Computed values

Formula & Symmetry & System & Method & Remark & Atomic volume [Å3/atom] & lab value \\
\hline
CS₁₄ & R3̄m & -1.5% isotropic strain within the (0001) plane & rVV10 & - & 24.9 & unstrained CS14 (R-3m): volume = 25.30 Å³/atom (diffraction) \\
N & Cmcm & - & r2SCAN+D3(BJ) & - & 19.4 & - \\
RuAl2 & I4/mmm & +2% uniaxial strain along [110] & SCAN & - & 13.7 & - \\
Pb₃Cd₂S₄Se & R3m & - & GGA-PBEsol & - & 23.7 & - \\
AgCd₂AlTe₄ & I4̄2m & - & r²SCAN & - & 32.8 & - \\
NbFeAs & P6̄2m & - & LDA & not the ground state & 13.4 & - \\
C₆H₃I₃ & C2/c & - & r2SCAN+D3(BJ)+SOC & - & 18.8 & - \\
Mn₆Ga₂C & Fm3̄m & - & optPBE-vdW & - & 11.7 & - \\
LuBiC₃N₆ & R3 & -1% isotropic strain within the (0001) plane & GGA-PBEsol & - & 16.1 & - \\
Tl3PoF & Pm-3m & - & PET-MAD-S 1.6 (machine-learned potential) & - & 30.7 & - \\
MnCo₂PdNi₄ & P4̄m2 & - & GGA-PBEsol & - & 11.2 & - \\
Ag₄HgGe₂Te₇ & Cc & - & r²SCAN & - & 31.7 & - \\
Zr2WRu3Si3 & Amm2 & +1.5% biaxial strain in the (001) plane & SG4 & - & 15.2 & - \\
KMnOSe & P4/nmm & - & GGA-PBEsol & not the ground state & 21.0 & - \\
Hf₄ZrTiS₂Se₁₀ & P1 & - & rev-vdW-DF2 & - & 24.0 & - \\
MgCN₂ & R3̄m & -1% isotropic strain within the (112̄0) plane & GGA-PBEsol & - & 10.7 & - \\
Pd₃Sb₂ & Ibam & - & MACE-MPA-0 (machine-learned potential) & - & 19.4 & - \\
FePd8 & I4/mmm & spins ferromagnetic & GGA-PBEsol & - & 14.3 & - \\
ordered MgS₀.₂₅Se₀.₇₅ & Amm2 & - & GGA-PBEsol & - & 25.2 & - \\
SrB₆ & Pm3̄m & - & r²SCAN & - & 10.5 & - \\
In₃P₂As & P4̄m2 & P4̄m2 atomic arrangement with 44% mixed pairs & GGA-PBEsol & - & 26.2 & - \\
cubic double perovskite Ba₂MgWO₆ & - & - & SevenNet-l3i5 (machine-learned potential) & - & 14.0 & volume = 13.35 Å³/atom (diffraction) \\
Pb₂RuBiO₆ & Fm3̄m & - & MACE-MPA-0 (machine-learned potential) & - & 15.2 & - \\
Ni₃AgCuAl₃ & Pmm2 & - & GGA-PBEsol & - & 12.7 & - \\
Au₄NiGa & Cmmm & - & HSE12 & - & 15.8 & - \\
Mg₂Cd₅Te₇ & R3m & +2.25% isotropic strain within the (0001) plane & r²SCAN & - & 35.8 & - \\
PbSiC₂ & Pmm2 & under 1 GPa & LDA & - & 14.5 & - \\
Au6In5 & C2/m & - & r²SCAN & - & 21.2 & - \\
ZrMoCN & R3m & under 3 GPa & PET-MAD-S 1.6 (machine-learned potential) & - & 11.2 & - \\
TaAg₆Sb & P4/mmm & - & TM & - & 17.8 & - \\
CeAu2In & Fm-3m & - & GGA-PBEsol & - & 21.5 & volume = 22.28 Å³/atom (diffraction) \\
S & P3₂21 & +3% isotropic strain within the (112̄0) plane & MACE-MPA-0+D3(BJ) (machine-learned potential) & - & 26.6 & unstrained S (Fddd): volume = 25.76 Å³/atom (298 K, diffraction) \\